Cd4CI4 (I4/mmm)
functional: GGA-PBE
average volume per atom: 26.8 Å³/atom

Bi₂Te₃, 2D sheet, biaxially strained in plane by +1%
functional: GGA-PBEsol
softest optical mode frequency at q = 0 (negative if unstable): 38.31 cm⁻¹

rock-salt CsF, +3% isotropic strain within the (001) plane
functional: PBEsol+D3
average volume per atom: 27.1 Å³/atom
experiment: unstrained CsF (Fm-3m): volume = 27.11 Å³/atom (diffraction)

monoclinic Pd₂NiPtGe₄ (Pm, monoclinic)
functional: TPSS
density of states within about 0.2 eV of the Fermi energy: 0.314 states/eV per atom

rhombohedral Li₇TaO₆ (R3, rhombohedral), uniaxially strained by -0.5% along [0001]
functional: MACE-MPA-0 (machine-learned potential)
E_strained − E_unstrained: 0.104 meV per atom
applied uniaxial stress (σ > 0 for tension): -0.694 GPa

orthorhombic YSc₂N₃ (Cmcm, orthorhombic), uniaxially strained by -2.25% along [010]
functional: HSE
calculated smallest valence-to-conduction band gap at the same k-point: 1.539 eV

α-Sn (Fd3̄m, cubic), -0.75% isotropic strain within the (001) plane
functional: GFN1-xTB (tight binding)
softest optical mode frequency at q = 0 (negative if unstable): 213.9 cm⁻¹

hcp Ir
functional: r²SCAN
remark: doubtful
average Fermi velocity: 5.389 10⁵ m/s

ScSi2TaO8 (I-4m2)
functional: GGA-PBEsol
cell length a: 6.489 Å
unit-cell parameter c: 5.916 Å
crystal density: 5.467 g cm⁻³
⟨d_NN⟩: 1.704 Å
shortest bond length from Si to its first coordination sphere: 1.631 Å
maximum distance from Si to its first-shell neighbors: 1.632 Å

monoclinic Ta₃WC₂N₂ (Cm, monoclinic), +2.4% isotropic strain within the (100) plane
functional: GGA-PBEsol
average volume per atom: 11.1 Å³/atom

rhombohedral Hf₂Ti₃CN₄ (R3m, rhombohedral), -2% isotropic strain within the (0001) plane
functional: MACE-MPA-0 (machine-learned potential)
average volume per atom: 10.3 Å³/atom

rhombohedral InGaO₃ (R32, rhombohedral), -1.2% isotropic strain within the (0001) plane
functional: HSE06@PBE
calculated smallest valence-to-conduction band gap at the same k-point: 3.105 eV
experiment: unstrained InGaO3 (β-Ga2O3 type, C2/m): band gap = 3.3 eV (approximate)